PET-OMat-S (machine-learned potential) gives MoTiCAs (space group P-6m2) an elastic constant C44 of 144.0 GPa, a Poisson's ratio (Hill average) of 0.264, a longitudinal speed of sound in a polycrystal of 6.870 km/s, a transverse speed of sound in a polycrystal of 3.891 km/s and an elastic Debye temperature of 544.4 K. PET-OMat-S (machine-learned potential) predicts that Zr4PdLi (space group P4/mmm) has an energy of formation of -0.2 eV per atom. rVV10 predicts that AsSCl (space group P21/m) (remark: without LO-TO splitting) has a top optical phonon of 319 cm⁻¹. hybrid DFT (HSE06) predicts that chromium(III) chloride (CrCl3) (space group R-3c) has a lowest optical phonon at the zone centre (negative if imaginary) of 120.3 cm⁻¹. rVV10 gives ordered GeS0.5Se1.5 (space group Cm) (-3.6% biaxial strain in the (001) plane, other dimensions held) a lowest optical phonon at the zone centre (negative if imaginary) of 67.01 cm⁻¹. DFT (r2SCAN) gives PdRuAl2 (space group Fm-3m) (remark: without LO-TO splitting) a top optical phonon of 324 cm⁻¹. vdW-DF-cx predicts that rhombohedral LaAlO3 (space group R-3c) (-4.5% biaxial strain in the (0001) plane) has a calculated band gap of 3.4 eV. In the lab, unstrained LaAlO3 (R-3c) shows a band gap of 5.6 eV (single crystal, optical measurement). MS0 predicts that ZnSrCs2Br6 (space group Fm-3m) (remark: doubtful) has a hole mass (harmonic mean over directions) of 1.474 m_e.